Calculated properties

compound, space group, case, method, compression modulus [GPa], measured
CrHfCN, I-4m2, 1/1 superlattice, SevenNet-l3i5 (machine-learned potential), 206, -
ordered Si0.5Sn0.25Ge0.25, P-4m2, 2/2 superlattice, DFT-r2SCAN, 73, -
Hf2Zr2RuRh3, Amm2, 1/1 superlattice, PET-OMat-S (machine-learned potential), 172, -
FeCoZnSi, Pmma, 2/2 superlattice, PET-OMat-S (machine-learned potential), 175, -
PdAuSn8, C222, 1/1 superlattice, PET-MAD-S 1.6 (machine-learned potential), 54, -
MgZrCo2Ni2, Imm2, 1/1 superlattice, PET-OMat-S (machine-learned potential), 141, -
ordered Sc3Hf0.5Zr0.5, P-1, 2/2 superlattice, PET-OMAD-S (machine-learned potential), 57, -
Sr2Ag2Pd2ZnGe3, P2, 2 + 2 superlattice, PET-OMAD-S (machine-learned potential), 76, -
TiFeIrGa, F-43m, -, PET-OMat-S (machine-learned potential), 200, -
cubic perovskite YAlO3, Pm-3m, -, SevenNet-l3i5 (machine-learned potential), 199, YAlO3 (Pnma): bulk modulus = 204 GPa (room-temperature measured value quoted from Poirier)
HP3-SiS2, -, -, DFT-r2SCAN, 30, -
V4C2SnGe, P-3m1, 2/2 superlattice, PET-MAD-S 1.6 (machine-learned potential), 147, -
HfNbMn2, P4/mmm, -, PET-OMat-S (machine-learned potential), 170, -
Zn2Cd2S2SeTe, C2, 1/1 superlattice, SevenNet-0 (machine-learned potential), 50, -
Ca2SiGeO6, Fm-3m, 1 + 1 superlattice, DFT-PBEsol, 211, -
Ag2AlInSe4, P2_1, 2/2 superlattice, PET-OMat-S (machine-learned potential), 41, -
LaYNi2Au, Amm2, 1 + 1 superlattice, PET-OMat-S (machine-learned potential), 78, -
TaCoNiAl, P3m1, 3 + 3 superlattice, EAM (force field), 132, -